Simulation summary

NiPtF6 in No. 43
functional: PBE
computed E_g: 1.54 eV

ZnZr2N2Cl4 in R-3m
functional: r²SCAN+rVV10
bulk modulus B_0: 43 GPa

NaVO2 in No. 88
functional: r²SCAN+U
largest site-resolved magnetic moment: 1.52 μ_B
magnetic polarization J: 0.00 T
magnetic energy difference ΔE = E_other − E_FM (lowest-energy other order): -12 meV per magnetic atom
lab value: NaVO2 (C2/m): ordered moment = 0.98 μB (powder, for V)

divanadium pentoxide in No. 199
functional: r2SCAN
computed minimum direct band gap: 3.25 eV
lab value: V2O5 (Pmmn): smallest direct gap = 2.3 eV (powder, diffuse reflectance)

CsHoCdTe3 in Cmcm
functional: r2SCAN
remark: 4f moments left out
magnetization M: 0.00 μ_B/atom

La(CN2)Cl in No. 11
functional: r²SCAN+rVV10
density ρ: 4.49 g/cm³
formation energy ΔE_cp relative to the most competing phases: -65 meV atom⁻¹
E_coh: 6.10 eV/atom

lacunar spinel GaV4Se8 in No. 160
functional: PBE
atomic volume: 20.5 Å3/atom
lab value: GaV4Se8 (F-43m): volume = 20.02 Å³/atom (diffraction)

Rb2LiLaBr6 in No. 225
functional: r2SCAN
atomic volume: 35.4 Å3/atom

NdAuBi2 in No. 129
functional: r²SCAN+rVV10
remark: 4f moments left out
magnetization M: 0.00 μ_B/atom

BaSr2As2 in No. 122
functional: r2SCAN
density ρ: 4.48 g/cm³
formation energy ΔE_cp relative to the most competing phases: 30 meV atom⁻¹
E_coh: 3.60 eV/atom

Mn5FeO8 in No. 119
functional: r2SCAN
largest site-resolved magnetic moment: 3.87 μ_B
magnetic polarization J: 0.53 T
unsigned degree of spin polarisation at E_F: 100 %
magnetic energy difference ΔE = E_other − E_FM (lowest-energy other order): -122 meV per magnetic atom

Li2FeO3 in C2/m
functional: r²SCAN+U
magnetization M: 0.00 μ_B/atom

Ag4TiTe4 in No. 121
functional: r²SCAN+rVV10
density ρ: 6.35 g/cm³
formation energy ΔE_cp relative to the most competing phases: 52 meV atom⁻¹
E_coh: 3.35 eV/atom

Cu2PtCl6 in No. 148
functional: HSE06
computed E_g: 1.97 eV

PtGeSe in No. 29
functional: HSE06
computed E_g: 0.86 eV

SrZn2P2 in No. 164
functional: PBE
density ρ: 4.47 g/cm³
formation energy ΔE_cp relative to the most competing phases: -88 meV atom⁻¹
E_coh: 2.87 eV/atom